First-principles data

Calculations on a Ti_V center in tavorite-type VPO4F (site fraction 1/4) with HSE06 yield a calculated gap between filled and empty levels of 2.880 eV, a net spin moment of the cell of 3 μB and a largest spin moment on one atom of 0.996 μB.
Calculations on La2Sb(010) surface [No. 62] (10.1 Å thick) with GGA-PBEsol yield a surface energy of 0.85 J/m².
Calculations on the (100) surface of CePtSi [I41md] (10.2 Å film) with r²SCAN yield a calculated band gap of 0.00 eV. Experiment gives bulk CePtSi (I41md) a band gap of 0 eV (a metal, no gap).
Calculations on the (110) surface of ScTi2Co3 [P4/mmm] (8.4 Å film) with r²SCAN+rVV10 (remark: doubtful) yield a density of states within about 0.2 eV of the Fermi level of 0.655 states/eV per atom, a spin polarisation near the Fermi level of -10.62 % and a largest spin moment on one atom of 1.257 μB.
With r²SCAN, we obtain for a Ta_Mo center in Chevrel-phase Mo3Te4 (site fraction 1/12) a calculated gap between filled and empty levels of 0.000 eV.
Calculations on SrAu2AgZn2 [No. 164] with r²SCAN+D4 yield a calculated band gap of 0.00 eV.
With HSEsol, we obtain for GaAs [No. 136] a calculated smallest direct gap of 1.244 eV. Experimentally, GaAs (zincblende, F-43m) has a band gap of 1.4 eV.
With r²SCAN, we obtain for a Pt_Ni center in WNi3 [No. 223] (doped with 8.33% platinum) a density of states within about 0.4 eV of the Fermi level of 0.383 states/eV per atom.
With AM05, we obtain for a Bi_Se center in CuGa2AsSe2 [No. 119] (site fraction 1/10) (remark: doubtful: it includes the strain energy of another functional's geometry) a substitution energy of 1.82 eV.
Calculations on Ga5AlN3As3 [P31m] with r²SCAN yield a density of states within about 0.4 eV of the Fermi level of 0.107 states/eV per atom.
Calculations on IrPdGe2 [No. 31] with r²SCAN yield a lattice constant a of 3.638 Å, a lattice constant b of 5.566 Å and a lattice constant c of 6.235 Å.
With r²SCAN, we obtain for BaNb2O6 [No. 55] an energy of formation of -3.12 eV per atom.
Calculations on a (11-20)-oriented film of CaCu2Al (film thickness ~10 Å) with rev-vdW-DF2 yield a density of states within about 0.2 eV of the Fermi level of 0.569 states/eV per atom.
With TASK, we obtain for Ge substituting for Ga (site 2 of 2) in MnGa2Se4 [I-4] (25% Ge) a calculated widest gap near the Fermi level of 0.563 eV and a calculated gap between filled and empty levels of 0.000 eV. As measured, undoped MnGa2Se4 (I-4) has a band gap of 2.5 eV (single crystal, 298 K, optical absorption edge).
Calculations on Hf5Pd [P2/m] with GGA-PBEsol yield a volume of 20.0 Å³ per atom.
Calculations on SbSe2 [C2/m] with HSE06+D3 yield a mean electron mass of 0.24 electron masses.